trigonal Cd$_{5}$Se$_{2}$Te$_{4}$Zn [P3m1, trigonal], antimony replacing tellurium (SbTe) (site 2 of 4), 1 in 16 / TASK (remark: doubtful: the moment doesn't fit the electron count, so bands are partly filled on this k-mesh) / computed width of the largest electronic gap close to E$_{F}$ 1.048 eV / computed energy gap between occupied and unoccupied states 0.000 eV
orthorhombic Fe$_{5}$NiPt$_{4}$ (110) [Pmmm, orthorhombic], 8.6 Å film / HSE / electron work function 4.83 eV
Sr3AuSn3 [P-1], neutral He interstitial, 28-atom cell, from the pure elements / r²SCAN / defect formation energy 0.64 eV
monoclinic Mg$_{7}$YZn$_{5}$ [Cm, monoclinic] / AM05 / DOS within ~0.4 eV of E$_{F}$ 0.335 states/eV per atom
rocksalt SeSn, bromine replacing selenium (BrSe), 1 in 16 / DFT-LDA (remark: doubtful) / substitution energy E$_{sub}$ -0.16 eV
tetragonal Ba$_{2}$S$_{6}$Th (100) [P4$_{2}$/nmc, tetragonal], 10.9 Å film / r2SCAN+SOC / computed smallest direct gap 1.655 eV [lab value: bulk Ba2S6Th (P42/nmc): band gap 2.46 eV (optical measurement)]
tetragonal FeGeY [I4/mmm, tetragonal], lead replacing germanium (PbGe), 1 in 10 / r²SCAN (remark: doubtful: it relaxed to a cell whose proportions differ from the given one's by over 8%) / DOS within ~0.4 eV of E$_{F}$ 0.615 states/eV per atom / DOS spin polarization near E$_{F}$ -30.87 % / net spin magnetisation per cell 21.29 μB / maximum site-projected spin moment 2.870 μB
cubic MgRh$_{2}$ [Fd-3m, cubic], platinum replacing rhodium (PtRh), 1 in 16 / HSE / DOS within ~0.4 eV of E$_{F}$ 0.552 states/eV per atom
tetragonal Al$_{2}$NbNi (110) [P4/mmm, tetragonal], 8.0 Å film / GGA-PBEsol / DOS within ~0.2 eV of E$_{F}$ 0.542 states/eV per atom
tetragonal BeHgS$_{2}$ [P-4m2, tetragonal], boron replacing beryllium (BBe), 1 in 8 / MACE-MPA-0+D3(BJ) (machine-learned potential) / substitution energy E$_{sub}$ 2.25 eV
trigonal C$_{8}$MoSi$_{7}$ [P3m1, trigonal] / HSE (remark: doubtful: it includes the strain energy of another functional's geometry) / E$_{form}$ -0.15 eV/atom
rhombohedral CrNaSe$_{2}$ [R3m, rhombohedral], arsenic replacing selenium (AsSe) (site 2 of 2), 1 in 14 / optB88-vdW / net spin magnetisation per cell 20 μB / maximum site-projected spin moment 3.164 μB
Nb2IrRh [P4/mmm], neutral Rh-on-Ir antisite, 32-atom cell / HSE03 / DOS within ~0.4 eV of E$_{F}$ 0.712 states/eV per atom
tetragonal GaGe$_{2}$Sb (110) [I-42d, tetragonal], 10.4 Å film / r²SCAN / surface formation energy 0.80 J/m^2
hexagonal GeN$_{2}$Ti$_{3}$ [P6$_{3}$/mmc, hexagonal], neutral vacant germanium site (VGe), 48-atom cell, from the pure elements / DFT-LDA (remark: doubtful: it includes the strain energy of another functional's geometry) / defect formation energy 2.33 eV
cubic InTe [Fm-3m, cubic], sulfur replacing tellurium (STe), 1 in 16 / GGA-PBEsol (remark: doubtful) / substitution energy E$_{sub}$ -0.03 eV
tetragonal MgSnZr$_{2}$ (100) [I4/mmm, tetragonal], 4.3 Å film / HSE / electron work function 3.80 eV
cubic Cs$_{2}$F$_{6}$Ti (110) [Fm-3m, cubic], 6.4 Å film / optB88-vdW / ionisation energy 8.27 eV
tetragonal Se$_{4}$V$_{5}$ [I4/m, tetragonal] / r²SCAN / a-axis lattice constant 9.262 Å / lattice parameter c 3.344 Å
monoclinic Sb$_{2}$SeTe$_{2}$ [C2/m, monoclinic], nanosheet, 2 layers / HSE06+D3 / ionisation energy 5.12 eV
trigonal HfS$_{4}$Se$_{4}$Sn$_{3}$ [P3m1, trigonal], neutral vacant tin site (VSn) (site 1 of 3), 36-atom cell / r2SCAN+D3(BJ) / average outward displacement of the defect's nearest neighbors -0.192 Å / maximum change in position of a host atom 2.754 Å
tetragonal YZn$_{2}$Zr (110) [P4/mmm, tetragonal], 7.2 Å film / HISS / electron work function 3.76 eV
tetragonal In$_{2}$Se$_{5}$ [I4/m, tetragonal], neutral vacant indium site (VIn), 28-atom cell / r²SCAN / net spin magnetisation per cell 3.002 μB / maximum site-projected spin moment 0.197 μB
Tl2InBiBr6 [R3], neutral H interstitial, 30-atom cell / DD-r2SCANH (remark: doubtful) / computed width of the largest electronic gap close to E$_{F}$ 1.551 eV